Simulation summary

formula, space group, method, volume per atom [Å³/atom], experiment
ZnGd₂BaO₅, #62, r2SCAN+D4, 14.2, volume = 14.34 Å³/atom (diffraction)
full-Heusler AlVMn₂, -, LDA, 11.4, -
BaAl4Se7, Pc, LAK, 27.6, "volume = 25.32 Å³/atom (93 K, diffraction)"
Ni, Fm-3m, vdW-DF3-opt2, 10.6, "volume = 10.94 Å³/atom (293 K, diffraction)"
Sn₂K₂S₅, #15, MS2, 27.1, -
thallium arsenic selenide, #160, r2SCAN+rVV10, 28.8, volume = 28.50 Å³/atom (diffraction)
Ru₂CeSi₂, #139, "PBEsol, at 300 K with vibrations, on the crystal relaxed again in that", 16.7, volume = 17.15 Å³/atom (diffraction)
alpha-zinc phosphide, #137, HSE06, 18.7, volume = 18.59 Å³/atom (diffraction)
rock-salt europium(II) selenide, -, vdW-DF3-opt2, 27.4, volume = 29.66 Å³/atom (diffraction)
alpha-calcium hydride, -, LAK, 11.9, "volume = 12.23 Å³/atom (293 K, diffraction)"
spinel CdEr₂S₄, -, vdW-DF3-opt2, 24.5, volume = 24.42 Å³/atom (diffraction)
antifluorite lithium sulphide, #225, r2SCAN, 15.4, volume = 15.62 Å³/atom (diffraction)